Q: What does SCAN give for VIr3 (Pm-3m) (at 2 GPa)?
A: The volume is 13.2 A^3/atom.
In the lab, VIr3 (Pm-3m) at ambient pressure shows a volume of 13.83 Å³/atom (diffraction).